{"formula": "L10 FeNi", "xc": "DFT (PBE)", "electronic density of states near the Fermi level (within about 0.2 eV) [states/eV per atom]": 0.612, "average Fermi velocity [10⁵ m/s]": 4.598, "spin polarization ratio near the Fermi energy [%]": -33.22, "maximum local spin moment [μB]": 2.600, "experiment": "Fe0.5Ni0.5 (alloy, Fm-3m): ordered moment 2.54 μB (single crystal, for Fe, 300 K, disordered, neutron scattering)"}
{"formula": "B2 NiBe(110)", "case": "11.0 Å thin film", "xc": "WC", "electronic density of states near the Fermi level (within about 0.2 eV) [states/eV per atom]": 0.406}
{"formula": "NbTi₂N₃(001)", "sg": "I4/mmm, No. 139", "case": "6.5 Å thin film", "xc": "DFT (PBE)", "electronic density of states near the Fermi level (within about 0.2 eV) [states/eV per atom]": 0.358}
{"formula": "NbO₂", "sg": "P6₃/mmc, No. 194", "case": "2D slab, layer number N = 1", "xc": "PBE+D3(BJ)", "electronic density of states near the Fermi level (within about 0.2 eV) [states/eV per atom]": 0.776}
{"formula": "PbSiGe₂(112̄0)", "sg": "R3m, No. 160", "case": "6.3 Å thin film", "xc": "DFT (PBE)", "electronic density of states near the Fermi level (within about 0.2 eV) [states/eV per atom]": 0.281}
{"formula": "β-Co(111)", "case": "16.0 Å thin film", "xc": "DFT (PBEsol)", "electronic density of states near the Fermi level (within about 0.2 eV) [states/eV per atom]": 0.990, "spin polarization ratio near the Fermi energy [%]": -69.28, "maximum local spin moment [μB]": 1.808}
{"formula": "CrTiP(101̄0)", "sg": "P6̄2m, No. 189", "case": "16.5 Å thin film", "xc": "DFT-LDA", "remark": "doubtful", "electronic density of states near the Fermi level (within about 0.2 eV) [states/eV per atom]": 0.683}
{"formula": "AlTa(112̄0)", "sg": "R3̄m, No. 166", "case": "8.8 Å thin film", "xc": "DFT (PBE)", "electronic density of states near the Fermi level (within about 0.2 eV) [states/eV per atom]": 0.734}
{"formula": "C54 TiSi₂(001)", "case": "4.3 Å thin film", "xc": "DFT (PBE)", "electronic density of states near the Fermi level (within about 0.2 eV) [states/eV per atom]": 0.786}
{"formula": "B2 AlCo(110)", "case": "3.9 Å thin film", "xc": "DFT (PBE)", "electronic density of states near the Fermi level (within about 0.2 eV) [states/eV per atom]": 1.444}
{"formula": "MgMnGe", "sg": "P4/nmm", "xc": "r2SCAN meta-GGA", "electronic density of states near the Fermi level (within about 0.2 eV) [states/eV per atom]": 0.504, "spin polarization ratio near the Fermi energy [%]": -13.32, "maximum local spin moment [μB]": 2.770, "experiment": "ordered moment 3.3 μB (powder, for Mn, 2 K, neutron diffraction)"}
{"formula": "CsCl-type SiRu(110)", "case": "8.2 Å thin film", "xc": "revPBE", "electronic density of states near the Fermi level (within about 0.2 eV) [states/eV per atom]": 0.428}
{"formula": "VTi₅N₆(100)", "sg": "C2/m, No. 12", "case": "18.8 Å thin film", "xc": "r2SCAN meta-GGA", "electronic density of states near the Fermi level (within about 0.2 eV) [states/eV per atom]": 0.452}
{"formula": "Bi₂Se(101̄0)", "sg": "P3̄m1, No. 164", "case": "7.2 Å thin film", "xc": "r²SCAN+D3(BJ)-ATM", "remark": "doubtful", "electronic density of states near the Fermi level (within about 0.2 eV) [states/eV per atom]": 0.350}
{"formula": "Mg₂Ca", "case": "(101̄0) slab, thickness ≈ 11 Å, Ba substituted for the outermost Ca", "xc": "DFT (PBE)", "electronic density of states near the Fermi level (within about 0.2 eV) [states/eV per atom]": 0.902}
{"formula": "Cu₂BaAs₂(101)", "sg": "I4/mmm, No. 139", "case": "7.9 Å thin film", "xc": "r2SCAN meta-GGA", "electronic density of states near the Fermi level (within about 0.2 eV) [states/eV per atom]": 0.459}
{"formula": "CrB₄", "sg": "Immm, No. 71", "xc": "WC", "electronic density of states near the Fermi level (within about 0.2 eV) [states/eV per atom]": 0.101}
{"formula": "AlNi₂Nb", "sg": "Fm3̄m, No. 225", "xc": "r2SCAN meta-GGA", "electronic density of states near the Fermi level (within about 0.2 eV) [states/eV per atom]": 0.590, "average Fermi velocity [10⁵ m/s]": 3.418}
{"formula": "Rh₂GeSi(100)", "sg": "Pmn2₁, No. 31", "case": "6.4 Å thin film", "xc": "DFT (PBE)", "electronic density of states near the Fermi level (within about 0.2 eV) [states/eV per atom]": 0.468}
{"formula": "Cu₃InO₂", "sg": "R3̄m, No. 166", "xc": "DFT (PBEsol)", "electronic density of states near the Fermi level (within about 0.2 eV) [states/eV per atom]": 0.078}
{"formula": "NiPS₃", "sg": "C2/m, No. 12", "case": "2D slab, layer number N = 1", "xc": "DFT-LDA", "remark": "not the ground state", "electronic density of states near the Fermi level (within about 0.2 eV) [states/eV per atom]": 0.614, "spin polarization ratio near the Fermi energy [%]": 4.87, "maximum local spin moment [μB]": 0.930}
{"formula": "Si₂CGe(112̄0)", "sg": "R3m, No. 160", "case": "10.1 Å thin film", "xc": "DFT-LDA", "electronic density of states near the Fermi level (within about 0.2 eV) [states/eV per atom]": 0.297}
{"formula": "TlNi₂S₂(101)", "sg": "I4/mmm, No. 139", "case": "3.6 Å thin film", "xc": "r2SCAN meta-GGA", "electronic density of states near the Fermi level (within about 0.2 eV) [states/eV per atom]": 0.609}
{"formula": "ScLaTe", "case": "(100) slab, roughly 9 angstroms thick, using the ordered phase's crystallographic axes, outermost scandium atoms replaced by niobium", "xc": "DFT (PBE)", "electronic density of states near the Fermi level (within about 0.2 eV) [states/eV per atom]": 1.165}
{"formula": "β-Sn", "sg": "I41/amd", "case": "(100) surface, 14.5 Å film", "xc": "DFT-LDA", "electronic density of states near the Fermi level (within about 0.2 eV) [states/eV per atom]": 0.537}
{"formula": "ZrHf(112̄0)", "sg": "P6̄m2, No. 187", "case": "6.4 Å thin film", "xc": "r²SCAN+rVV10", "remark": "doubtful", "electronic density of states near the Fermi level (within about 0.2 eV) [states/eV per atom]": 0.902}
{"formula": "Hf2RuNi", "sg": "P4/mmm", "xc": "DFT (PBEsol)", "electronic density of states near the Fermi level (within about 0.2 eV) [states/eV per atom]": 0.730}
{"formula": "NiPdGe2", "sg": "Pmn21", "case": "(100) surface, 5.3 Å film", "xc": "r2SCAN meta-GGA", "electronic density of states near the Fermi level (within about 0.2 eV) [states/eV per atom]": 0.401}
{"formula": "RuNiAl2", "sg": "P4/mmm", "case": "(110) surface, 6.3 Å film", "xc": "DFT-LDA", "electronic density of states near the Fermi level (within about 0.2 eV) [states/eV per atom]": 0.485}
{"formula": "CoRh(100)", "sg": "Pmmn, No. 59", "case": "9.1 Å thin film", "xc": "DFT-LDA", "electronic density of states near the Fermi level (within about 0.2 eV) [states/eV per atom]": 1.732, "spin polarization ratio near the Fermi energy [%]": -12.32, "maximum local spin moment [μB]": 1.712}
{"formula": "Cu₃Li(100)", "sg": "I4/mmm, No. 139", "case": "3.6 Å thin film", "xc": "PBEsol+D3(BJ)", "remark": "doubtful", "electronic density of states near the Fermi level (within about 0.2 eV) [states/eV per atom]": 0.269}
{"formula": "MnP-type PdSi(100)", "case": "11.1 Å thin film", "xc": "WC", "electronic density of states near the Fermi level (within about 0.2 eV) [states/eV per atom]": 0.359}